First-principles data

rhombohedral Li3BaSr2P3 (R32); HSE06 hybrid DFT; computed band gap 1.60 eV
tetragonal SrAgGe3 (I4mm); SevenNet-0 (machine-learned potential); average volume per atom 22.9 Å3/atom
tetragonal KNa2SbO4 (I-42m); PBEsol+D3(BJ); average volume per atom 15.4 Å3/atom
tetragonal HfZrCO (P4/mmm); DFT (PBEsol); density of states within about 0.2 eV of the Fermi energy 0.349 states/eV per atom; average Fermi velocity 7.658 10⁵ m/s; G_Hill 134.6 GPa; E_VRH 341.1 GPa; C11 394.6 GPa; C12 232.5 GPa
tetragonal ZrCu6Al (P4/mmm), constrained to the ZrNi6Al lattice; r2SCAN meta-GGA; basal-plane resistivity due to electron-phonon scattering at room temperature 24.40 μΩ cm; phonon-limited resistivity along the c axis at room temperature 59.58 μΩ cm; EPC constant λ 0.433; electronic MFP λe (T = 300 K) 4.584 nm
tetragonal GdIr2Ga2 (I4/mmm), +2% strain along the [001] axis, no transverse cell relaxation; DFT (PBEsol); mean distance to the closest neighbouring atom 2.614 Å; distance from iridium to the closest atom in its first coordination shell 2.462 Å; longest center-to-vertex distance in the Ir coordination polyhedron 2.462 Å
tetragonal Ba2Lu2O5 (P4/mmm); DFT (PBEsol); softest optical mode frequency at q = 0 (negative if unstable) -34.33 cm^-1; ⟨ε∞⟩ 4.445; directionally averaged long-wavelength refractive index 2.108; birefringence (ne − no) 0.033
monoclinic SrMgO4 (C2); MACE-MPA-0 (machine-learned potential); heat of formation -1.82 eV atom⁻¹
Ba3HfZrTiO9 (P3m1); HSE06 hybrid DFT; a-axis length 5.813 Å; unit cell dimension c 7.126 Å; mass density 6.955 g cm⁻³; mean distance to the closest neighbouring atom 2.197 Å; distance from titanium to the closest atom in its first coordination shell 1.983 Å; longest center-to-vertex distance in the Ti coordination polyhedron 1.987 Å
tetragonal SrAg2SiSe4 (I-42m); r2SCAN meta-GGA; average volume per atom 25.1 Å3/atom
tetragonal CaRuRhP2 (I-4m2); DFT (PBEsol); basal-plane ρλ 18.61 10⁻¹⁶ Ω m²; ρ × λ parallel to the c axis 14.49 10⁻¹⁶ Ω m²; Voigt-Reuss-Hill Poisson ratio ν_VRH 0.234; isotropic aggregate VP 6.256 km/s; vt (polycrystal) 3.687 km/s; Debye temperature derived from elastic moduli 488.5 K
tetragonal NbPd4 (I4/m), (001) biaxial strain, ε = -1%; r2SCAN-L; computed band gap 0.00 eV
zinc-blende aluminum nitride, P = 4 GPa; GLLB-SC; computed Eg (direct) 6.569 eV; vs expt.: AlN (F-43m): smallest direct gap 5.93 eV (film, spectroscopic ellipsometry)
BaCaAg4Si4 (Cmmm); r2SCAN meta-GGA; average volume per atom 20.5 Å3/atom
cubic CdLaYAl (F-43m); r2SCAN-L; heat of formation -0.38 eV atom⁻¹
rhombohedral Mg3Ta2O8 (R-3m); DFT (PBEsol); average volume per atom 12.0 Å3/atom
tetragonal V8Rh (I4/mmm), uniaxial strain ∥ [001]: +2.4%; r2SCAN meta-GGA; density of states within about 0.2 eV of the Fermi energy 1.072 states/eV per atom; elastic strain energy 4.306 meV/atom; uniaxial stress σ (positive in tension) 5.049 GPa
TiIr2 (Cmmm); r2SCAN meta-GGA; average volume per atom 14.5 Å3/atom
tetragonal zirconium germanate (ZrGeO4) (I41/a); r2SCAN meta-GGA; mass density 6.017 g cm⁻³; mean distance to the closest neighbouring atom 1.833 Å; a-axis length 4.872 Å; avg. NN distance at the Zr site (8 neighbors) 2.210 Å; vs expt.: a = 4.87, c = 10.57 Å (scheelite type)
monoclinic In2Si2Te3S3 (Cm); SevenNet-l3i5+D3(BJ) (machine-learned potential); K0 28 GPa
orthorhombic SrLaCu4Si4 (Cmmm); DFT-LDA; vt (polycrystal) 3.378 km/s; Debye temperature derived from elastic moduli 440.9 K
kesterite CZTSe; PBE0-1/3; average volume per atom 23.3 Å3/atom; vs expt.: Cu2ZnSnSe4 (I-42m): volume 22.93 Å³/atom (diffraction)
cubic BaSrCaFeSe6 (F-43m); mBEEF; average volume per atom 27.7 Å3/atom
trigonal SiGe (P3m1), (0001) biaxial strain, ε = +3%; Tersoff (force field); average volume per atom 22.3 Å3/atom